Computed values

Ge2Si3 (C2/m); HSE06@PBE; calculated smallest direct gap 1.418 eV
mohite (Cu<sub>2</sub>SnS<sub>3</sub>), (010)-oriented surface, 5.7 Å thick layer; HSE06 hybrid DFT; calculated smallest direct gap 1.286 eV
HfSiO4 (F-43m), (110) surface, 11.7 Å film; HSE06 hybrid DFT; calculated smallest direct gap 1.891 eV
PbSe (Cmcm), free-standing 2D crystal, layer count 2; HSE06@PBE; calculated smallest direct gap 1.569 eV [expt.: bulk PbSe (rocksalt, Fm-3m): smallest direct gap = 0.29 eV (300 K, direct)]
CaO(001) surface, 11.9 Å thick layer; HSE06@PBE; calculated smallest direct gap 4.331 eV [expt.: bulk CaO (NaCl type, Fm-3m): smallest direct gap = 6.88 eV (single crystal, 2 K, direct gap at X point)]
GaBP<sub>2</sub> (P3m1); HSE06@PBE; calculated smallest direct gap 1.768 eV
Si<sub>2</sub>CGe (I-42d); HSE03; calculated smallest direct gap 0.987 eV
Pb<sub>2</sub>SSe(110) surface (P4/mmm), 6.0 Å thick layer; DFT (PBEsol); calculated smallest direct gap 1.261 eV [expt.: bulk PbS0.5Se0.5 (alloy, Fm-3m): band gap = 0.33 eV (300 K)]
PbHgSe<sub>2</sub> (R3m), free-standing 2D crystal, layer count 2; HSE06@PBE; calculated smallest direct gap 0.751 eV
Li2GeO3 (Cmc21), (100) surface, 4.8 Å film; HSE06@PBE; calculated smallest direct gap 5.477 eV [expt.: bulk Li2GeO3 (Cmc21): optical gap = 6.0 eV]
YF<sub>3</sub>(10-10) surface (P-3m1), 13.6 Å thick layer; PBE0@PBE; calculated smallest direct gap 10.31 eV
LiZnN (F-43m); HSE06@PBE; calculated smallest direct gap 1.923 eV [expt.: band gap = 1.98 eV (photoacoustic spectroscopy)]